Simulation summary

We ran r²SCAN on Al<sub>2</sub>Pt<sub>4</sub>ZrHf in P-6m2 and found that its ΔE<sub>f</sub> is -1.2 eV/atom.
When GaMn<sub>4</sub>Ti<sub>5</sub> in P4/mmm is calculated with r²SCAN, the ΔE<sub>f</sub> is -0.2 eV/atom.
We ran r²SCAN on Pt<sub>8</sub>SrP<sub>2</sub> in C2/m and found that its ΔE<sub>f</sub> is -0.6 eV/atom.
When C6H3CsN2O6 in P-1 is calculated with r²SCAN+rVV10, the ΔE<sub>f</sub> is -0.5 eV/atom.
When FeNb2VSe10 in Pm is calculated with r²SCAN+rVV10, the ΔE<sub>f</sub> is -0.7 eV/atom.
When PuB4O8 in C2/c is calculated with r²SCAN, the ΔE<sub>f</sub> is -2.8 eV/atom.
When La2CuZrO6 in P21/m is calculated with r²SCAN, the ΔE<sub>f</sub> is -3.1 eV/atom.
When Zr<sub>3</sub>Se<sub>4</sub> in P6<sub>3</sub>/m is calculated with r²SCAN+rVV10, the ΔE<sub>f</sub> is -1.6 eV/atom.
We ran r²SCAN on CaNi5Zn7 in Imm2 and found that its ΔE<sub>f</sub> is -0.2 eV/atom.
We ran r²SCAN on KH<sub>5</sub> in Imm2 and found that its ΔE<sub>f</sub> is -0.1 eV/atom.
We ran r²SCAN on SnKF<sub>3</sub> in P-1 and found that its ΔE<sub>f</sub> is -2.7 eV/atom.
We ran r²SCAN on GdCu2O4 in I41/a and found that its ΔE<sub>f</sub> is -1.9 eV/atom.
We ran r²SCAN on C14 Mg<sub>2</sub>Sr and found that its ΔE<sub>f</sub> is -0.1 eV/atom. Experiment gives it a formation enthalpy of -21.4 kJ/mol, or -0.0738 eV per atom.
We ran r²SCAN on Na2YbP2O7 in P-1 and found that its ΔE<sub>f</sub> is -2.6 eV/atom.
We ran r²SCAN+rVV10 on Ag<sub>3</sub>K<sub>2</sub>Cl<sub>8</sub> in P4/mmm and found that its ΔE<sub>f</sub> is -1.1 eV/atom.
When Sn<sub>3</sub>AgSe<sub>4</sub> in Cmmm is calculated with r²SCAN+rVV10, the ΔE<sub>f</sub> is -0.4 eV/atom.
When BaGeN<sub>2</sub> in I-42d is calculated with r²SCAN, the ΔE<sub>f</sub> is -0.6 eV/atom.
We ran r²SCAN on MnP<sub>3</sub> in Pnma and found that its ΔE<sub>f</sub> is -0.3 eV/atom. Measurements on MnP3 (phase not stated) find a formation enthalpy of -174.1 kJ/mol (298 K, relative to white phosphorus).
When PaK<sub>2</sub>Cl<sub>6</sub> in C2/m is calculated with r²SCAN+rVV10, the ΔE<sub>f</sub> is -2.3 eV/atom.
We ran r²SCAN+rVV10 on C14H10N4O6S in P-1 and found that its ΔE<sub>f</sub> is 0.0 eV/atom.
We ran r²SCAN on Sn<sub>2</sub>PtZr<sub>6</sub> in P-62m and found that its ΔE<sub>f</sub> is -0.7 eV/atom.
We ran r²SCAN on ZnAu<sub>3</sub>Mg<sub>5</sub> in P6<sub>3</sub>/mcm and found that its ΔE<sub>f</sub> is -0.5 eV/atom.
When SnZnRuNi in F-43m is calculated with r²SCAN, the ΔE<sub>f</sub> is -0.1 eV/atom.
We ran r²SCAN on Ho<sub>5</sub>Si<sub>3</sub>B in P6<sub>3</sub>/mcm and found that its ΔE<sub>f</sub> is -0.6 eV/atom.
When Ag<sub>4</sub>Mg<sub>8</sub>Ca in I4/mmm is calculated with r²SCAN, the ΔE<sub>f</sub> is -0.2 eV/atom.
When In<sub>3</sub>Mg<sub>2</sub>Sc<sub>3</sub> in Immm is calculated with r²SCAN, the ΔE<sub>f</sub> is -0.3 eV/atom.
When HfUCs<sub>2</sub>S<sub>6</sub> in R-3m is calculated with r²SCAN+rVV10, the ΔE<sub>f</sub> is -1.6 eV/atom.
We ran r²SCAN on Ca<sub>6</sub>SrBa<sub>10</sub> in C2/m and found that its ΔE<sub>f</sub> is 0.0 eV/atom.
We ran r²SCAN+rVV10 on CsSrBi in P4/nmm and found that its ΔE<sub>f</sub> is -0.9 eV/atom.
We ran r²SCAN on Au<sub>2</sub>AgCa<sub>3</sub> in Cmmm and found that its ΔE<sub>f</sub> is -0.6 eV/atom.
When YNbAl in P4/nmm is calculated with r²SCAN, the ΔE<sub>f</sub> is -0.3 eV/atom.
When Pb2Cl3F in C2/m is calculated with r²SCAN+rVV10, the ΔE<sub>f</sub> is -1.7 eV/atom.